r²SCAN run on HfNi4 (space group I4/m) finished: bulk modulus = 196 GPa
SevenNet-l3i5 (machine-learned potential) run on Ni₁₂Pt₂Si₇ (space group P6̄) finished: bulk modulus = 207 GPa
r²SCAN run on BiCa₂SbO₆ (space group R3̄) finished: bulk modulus = 131 GPa
HISS run on PdRh₄V₅ (space group P4/mmm) finished: bulk modulus = 263 GPa
GGA-PBEsol run on Sn₃InAg₂Zr₂ (space group Fmmm) finished: bulk modulus = 99 GPa
GGA-PBEsol run on Ga4AlP3Sb2 (space group Cm) finished: bulk modulus = 69 GPa
GGA-PBEsol run on SnGaAu₄Sb₂ (space group I4/mmm) finished: bulk modulus = 90 GPa
PET-OMat-S+D3(BJ) (machine-learned potential) run on mercury sulfide (space group Pnma) finished: bulk modulus = 22 GPa; vs experimental value: HgS (cinnabar): bulk modulus = 19.4 GPa (isothermal, powder XRD)
HSE run on Ag₃Rb₂CsAs₂ (space group R3̄m) finished: bulk modulus = 21 GPa
PET-OMat-S (machine-learned potential) run on Sn₂InMg₇ (space group I4/mmm) finished: bulk modulus = 40 GPa
MACE-MPA-0+D3(BJ) (machine-learned potential) run on Cd₃MgTeSe₃ (space group R3m) finished: bulk modulus = 43 GPa
GGA-PBEsol run on CuPtRhTi (space group P1̄) finished: bulk modulus = 232 GPa
MACE-MPA-0 (machine-learned potential) run on MnNb₅ (space group P4/mmm) finished: bulk modulus = 181 GPa
GGA-PBEsol run on Bi₃Hg₄Ba₄K₄Sb (space group P4̄3m) finished: bulk modulus = 25 GPa
PET-OMat-S (machine-learned potential) run on HfFe2Ni3 (space group Imm2) finished: bulk modulus = 157 GPa
r²SCAN run on Sr2SiO4 (space group Fddd) finished: bulk modulus = 93 GPa
GGA-PBEsol run on Ga₈P₆AsSb (space group Amm2) finished: bulk modulus = 77 GPa
PET-OMAD-S (machine-learned potential) run on LiIn2BiSeS (space group Imm2) finished: bulk modulus = 33 GPa
HSE run on Mn₈Be₆Si₆O₂₄SeS (space group P23) (remark: not the ground state) finished: bulk modulus = 123 GPa
PET-OMat-S (machine-learned potential) run on CoIr₂Ru (space group Cm) finished: bulk modulus = 257 GPa
MACE-MPA-0 (machine-learned potential) run on Gd2S3-type Sc2O3 (space group Pnma) finished: bulk modulus = 137 GPa; vs experimental value: Sc2O3 (Ia-3): bulk modulus = 189 GPa (powder, equation of state)
GGA-PBEsol run on CoNi3B4 (space group Pm) finished: bulk modulus = 293 GPa
GGA-PBEsol run on AgAu3Sn (space group Cm) finished: bulk modulus = 129 GPa
PET-OMAD-S+D3(BJ) (machine-learned potential) run on Zr₃Hf₃S₂Se₁₀ (space group Cm) finished: bulk modulus = 44 GPa
GGA-PBEsol run on HgNa₂K₂As₂ (space group R3̄m) finished: bulk modulus = 18 GPa
SevenNet-l3i5 (machine-learned potential) run on Mo₄WTa₅ (space group P4/mmm) finished: bulk modulus = 238 GPa
PET-OMat-S (machine-learned potential) run on ZrCuGe (space group P4/nmm) finished: bulk modulus = 130 GPa
GGA-PBEsol run on BiScS₃ (space group P2₁/m) finished: bulk modulus = 35 GPa
GGA-PBEsol run on NbZrCGe (space group P3̄m1) finished: bulk modulus = 180 GPa
PET-OMat-S (machine-learned potential) run on Sc4NiCu3 (space group P4/mmm) finished: bulk modulus = 91 GPa
PET-OMAD-S (machine-learned potential) run on AlRh₅Ti₄ (space group P4/mmm) finished: bulk modulus = 193 GPa
PET-OMAD-S (machine-learned potential) run on Zr₈La (space group I4/mmm) finished: bulk modulus = 74 GPa